Computed values

According to DFT-PBE, Cd4TeS3 in P-43m has a volume of 28.6 Å³ per atom. According to PBE+D3(BJ), the point defect Sb_Sn in trigonal TiSnS2Te2 in P3m1 (1 in every 4 substituted) has a substitution energy of 0.38 eV. At the r2SCAN+rVV10 level, a sheet of TiSnSe4 in C2/m (2 layers) shows a work function of 5.90 eV. In experiments on bulk Ta (Im-3m), the band gap is 0 eV (a metal, no gap). According to DFT (LDA), a (1 1 1)-oriented alpha-tantalum surface (thickness t = 5.7 Å) has a theoretical band gap of 0.00 eV. At the DFT (LDA) level, the point defect As_i× in cubic In4Sb3As in P-43m (pure-element reservoirs, 32-atom supercell) (remark: doubtful: it includes the strain energy of another functional's geometry) shows a defect formation energy of 1.55 eV. As measured, TbN (Fm-3m) has an ordered moment of 7 μB (rock salt, for Tb). At the DFT-PBE level, NaCl-type terbium nitride shows a mean Fermi velocity of 0.865 10⁵ m/s and a largest spin moment on one atom of 5.878 μB. At the LAK level, tetragonal MnFe3Ni2 in P4/mmm (remark: doubtful: it includes the strain energy of another functional's geometry) shows an energy of formation of 0.21 eV per atom. At the r2SCAN+rVV10 level, a (11-20)-oriented trigonal TaWC surface in P3m1 (thickness t = 7.7 Å) shows a density of states within about 0.2 eV of the Fermi level of 0.638 states/eV per atom.